Calculated properties

tetragonal Mg6N2PSb (P4/mmm) by DFT (PBEsol) → elastic stiffness constant C13 47.41 GPa, elastic stiffness constant C33 170.8 GPa, elastic stiffness constant C44 76.44 GPa
tetragonal HgPbTe2 (P4/mmm) by DFT (PBEsol) → elastic stiffness constant C13 21.77 GPa, elastic stiffness constant C33 104.2 GPa, elastic stiffness constant C44 9.11 GPa, Poisson's ratio νH in the Hill approximation 0.332, vL (polycrystal) 2.821 km/s, transverse sound velocity vt of the polycrystalline aggregate 1.416 km/s
3R-NbS2 by PBE+D3(BJ) → elastic stiffness constant C13 10.51 GPa, elastic stiffness constant C33 63.11 GPa, elastic stiffness constant C44 12.63 GPa, Poisson's ratio νH in the Hill approximation 0.265
ZnO by DFT-LDA → elastic stiffness constant C13 123.5 GPa, elastic stiffness constant C33 243.2 GPa, elastic stiffness constant C44 38.62 GPa, Poisson's ratio νH in the Hill approximation 0.377, vL (polycrystal) 6.052 km/s, transverse sound velocity vt of the polycrystalline aggregate 2.690 km/s [experiment: C13 = 105 GPa (wurtzite), C33 = 211 GPa, C44 = 42 GPa (wurtzite), Poisson's ratio = 0.351 (ceramic, 298 K, 0.5% porosity), longitudinal speed of sound = 5.96 km/s (Voigt-Reuss-Hill average of measured elastic constants), transverse speed of sound = 2.84 km/s (Voigt-Reuss-Hill average of measured elastic constants)]
KTlBr2 (P-3m1) by DFT (r2SCAN) → elastic stiffness constant C13 13.94 GPa, elastic stiffness constant C33 30.57 GPa, elastic stiffness constant C44 11.75 GPa, Poisson's ratio νH in the Hill approximation 0.327, vL (polycrystal) 2.419 km/s, transverse sound velocity vt of the polycrystalline aggregate 1.225 km/s
trigonal Cd3SSeTe (P3m1) by DFT (PBE) (remark: doubtful) → elastic stiffness constant C13 29.20 GPa, elastic stiffness constant C33 68.21 GPa, elastic stiffness constant C44 11.80 GPa
HfTiN2 (P4/mmm) by DFT (r2SCAN) → elastic stiffness constant C13 119.7 GPa, elastic stiffness constant C33 634.5 GPa, elastic stiffness constant C44 149.3 GPa, Poisson's ratio νH in the Hill approximation 0.237, vL (polycrystal) 7.344 km/s, transverse sound velocity vt of the polycrystalline aggregate 4.310 km/s
tetragonal Al3PAs2 (I-4m2), constrained to the Ga3PAs2 lattice by DFT-LDA → elastic stiffness constant C13 61.36 GPa, elastic stiffness constant C33 121.3 GPa, elastic stiffness constant C44 58.28 GPa, Poisson's ratio νH in the Hill approximation 0.267, vL (polycrystal) 6.463 km/s, transverse sound velocity vt of the polycrystalline aggregate 3.642 km/s
tetragonal Al2SbAs (P-4m2) by DFT (PBEsol) → elastic stiffness constant C13 46.39 GPa, elastic stiffness constant C33 91.84 GPa, elastic stiffness constant C44 42.20 GPa, Poisson's ratio νH in the Hill approximation 0.272, empirically estimated Vickers hardness 5.010 GPa, vL (polycrystal) 5.145 km/s
hexagonal Mg2Pt3O8 (P6_3mc) by DFT (PBEsol) → elastic stiffness constant C13 91.50 GPa, elastic stiffness constant C33 134.0 GPa, elastic stiffness constant C44 42.00 GPa, Poisson's ratio νH in the Hill approximation 0.321, vL (polycrystal) 4.978 km/s, transverse sound velocity vt of the polycrystalline aggregate 2.556 km/s
Cd3Be3S5Se (P3m1) by DFT (PBEsol) → elastic stiffness constant C13 47.85 GPa, elastic stiffness constant C33 160.5 GPa, elastic stiffness constant C44 22.79 GPa, Poisson's ratio νH in the Hill approximation 0.326, vL (polycrystal) 4.987 km/s, transverse sound velocity vt of the polycrystalline aggregate 2.533 km/s
alpha-Ti (P63/mmc) by DFT (PBE) → elastic stiffness constant C13 75.47 GPa, elastic stiffness constant C33 189.0 GPa, elastic stiffness constant C44 43.33 GPa, Poisson's ratio νH in the Hill approximation 0.320, vL (polycrystal) 6.128 km/s, transverse sound velocity vt of the polycrystalline aggregate 3.150 km/s [experiment: C13 = 69 GPa (hcp alpha, single crystal, ultrasonic), C33 = 180.7 GPa (single crystal), C44 = 46.7 GPa (single crystal, 300 K), Poisson's ratio = 0.321 (isotropic), longitudinal speed of sound = 6.07 km/s (polycrystal, 295 K), transverse speed of sound = 3.1 km/s (iodide titanium crystal bar)]
hexagonal Ru3Rh (P-6m2) by DFT (r2SCAN) → elastic stiffness constant C13 178.7 GPa, elastic stiffness constant C33 628.6 GPa, elastic stiffness constant C44 149.0 GPa, Poisson's ratio νH in the Hill approximation 0.267, vL (polycrystal) 6.700 km/s, transverse sound velocity vt of the polycrystalline aggregate 3.777 km/s
tetragonal CaAl2ZrO6 (P4/mmm) by SCAN → elastic stiffness constant C13 118.8 GPa, elastic stiffness constant C33 427.6 GPa, elastic stiffness constant C44 155.3 GPa, Poisson's ratio νH in the Hill approximation 0.218, vL (polycrystal) 9.415 km/s, transverse sound velocity vt of the polycrystalline aggregate 5.651 km/s
Sc2Ge2Se5 (P-3m1) by DFT-LDA → elastic stiffness constant C13 21.51 GPa, elastic stiffness constant C33 62.56 GPa, elastic stiffness constant C44 15.57 GPa
Ga2CS (P3m1) by DFT-LDA → elastic stiffness constant C13 33.06 GPa, elastic stiffness constant C33 178.9 GPa, elastic stiffness constant C44 37.32 GPa, Poisson's ratio νH in the Hill approximation 0.247, vL (polycrystal) 6.047 km/s, transverse sound velocity vt of the polycrystalline aggregate 3.504 km/s
rhombohedral ZrSi5N8 (R-3m) by GFN1-xTB (tight binding) → elastic stiffness constant C13 139.2 GPa, elastic stiffness constant C33 440.9 GPa, elastic stiffness constant C44 139.1 GPa
trigonal LaScAl2O6 (P-3m1) by DFT (PBE) → elastic stiffness constant C13 144.2 GPa, elastic stiffness constant C33 262.9 GPa, elastic stiffness constant C44 115.6 GPa
YInAlN3 (P3m1) by DFT (PBEsol) → elastic stiffness constant C13 98.29 GPa, elastic stiffness constant C33 381.3 GPa, elastic stiffness constant C44 91.48 GPa
hexagonal AlP (P-6m2) by rev-vdW-DF2 → elastic stiffness constant C13 27.20 GPa, elastic stiffness constant C33 21.75 GPa, elastic stiffness constant C44 10.19 GPa, Poisson's ratio νH in the Hill approximation 0.429
rhombohedral ScInN2 (R-3m) by DFT (PBE) → elastic stiffness constant C13 87.15 GPa, elastic stiffness constant C33 352.4 GPa, elastic stiffness constant C44 93.37 GPa, Poisson's ratio νH in the Hill approximation 0.243, vL (polycrystal) 7.176 km/s, transverse sound velocity vt of the polycrystalline aggregate 4.180 km/s
rhombohedral Al4P3As (R3m) by PBE+D3(BJ) → elastic stiffness constant C13 42.82 GPa, elastic stiffness constant C33 165.9 GPa, elastic stiffness constant C44 41.01 GPa, Poisson's ratio νH in the Hill approximation 0.265, empirically estimated Vickers hardness 7.054 GPa, vL (polycrystal) 7.303 km/s
tetragonal Pb2SnTiO6 (P4mm) by DFT (PBEsol) → elastic stiffness constant C13 84.61 GPa, elastic stiffness constant C33 126.6 GPa, elastic stiffness constant C44 37.87 GPa, Poisson's ratio νH in the Hill approximation 0.308, vL (polycrystal) 4.739 km/s, transverse sound velocity vt of the polycrystalline aggregate 2.494 km/s
chalcopyrite ZnGeP2 (I-42d) by DFT (r2SCAN) → elastic stiffness constant C13 59.51 GPa, elastic stiffness constant C33 135.5 GPa, elastic stiffness constant C44 71.17 GPa, Poisson's ratio νH in the Hill approximation 0.231, vL (polycrystal) 6.158 km/s, transverse sound velocity vt of the polycrystalline aggregate 3.643 km/s